Task: estimate the hybrid DFT (HSE06) result for AgGaSe2 (#12).
Answer: calculated electronic band gap 0.00 eV
In experiments on AgGaSe2 (I-42d), the band gap is 1.7 eV (optical absorption edge).

Task: estimate the DFT-PBEsol result for Ti substituting for W (site 3 of 4) in Ta2W3 (P4/mmm) (1 in 24).
Answer: average DOS within approximately ±0.4 eV of the Fermi level 0.646 states/eV per atom

Task: estimate the BEEF-vdW result for the (101) surface of Ag5Se4 (I4/m) (11.8 Å film) (remark: doubtful: the cells may differ in a second way, such as a distortion that only some of them made, so their differences needn't come from the stated change).
Answer: work function Φ 5.50 eV

Q: What does vdW-DF-cx give for RhCo3Al4 (#123)?
A: The average DOS within approximately ±0.4 eV of the Fermi level is 0.456 states/eV per atom.

Q: What does hybrid DFT (HSE06) give for the (11-20) surface of Hf2CSe (P63/mmc) (8.5 Å film) (remark: doubtful: it includes the strain energy of another functional's geometry)?
A: The surface energy per unit area is 2.27 J m-2.

Task: estimate the HISS result for a (11-20) slab of MgAgCl3 (#148) (thickness t = 9.7 Å).
Answer: conduction band minimum below the vacuum level 3.42 eV

Task: estimate the DFT-PBEsol result for Mo replacing Si in Cr3Si-type Nb3Si (substitution level 1/8).
Answer: average DOS within approximately ±0.4 eV of the Fermi level 0.912 states/eV per atom

Task: estimate the WC result for NaBaSrO6I (#216).
Answer: formation energy from the elements -1.84 eV/atom

Q: What does DFT-PBEsol give for the (110) surface of YHfIr2 (P4/mmm) (4.5 Å film)?
A: The average DOS within approximately ±0.2 eV of the Fermi level is 0.562 states/eV per atom.

Task: estimate the hybrid DFT (HSE06) result for the neutral C vacancy (site 7 of 8) in ordered Hf0.625Ti0.375C (#1) (48-atom supercell, referenced to the pure elements) (remark: doubtful: it includes the strain energy of another functional's geometry).
Answer: formation energy 0.65 eV

Task: estimate the DFT-PBEsol result for AgCrTe2 (#166).
Answer: total magnetic moment per atom 0.75 μB/atom

Q: What does SevenNet-0 (machine-learned potential) give for Y2IrIn (#123) (remark: doubtful: it relaxed to a cell whose proportions differ from the given one's by over 8%)?
A: The G_VRH is 20.65 GPa, the polycrystalline Young's modulus (Hill) is 55.06 GPa, the elastic constant C11 is 84.22 GPa, the elastic constant C12 is 41.70 GPa, the elastic constant C13 is 43.00 GPa and the elastic constant C33 is 71.96 GPa.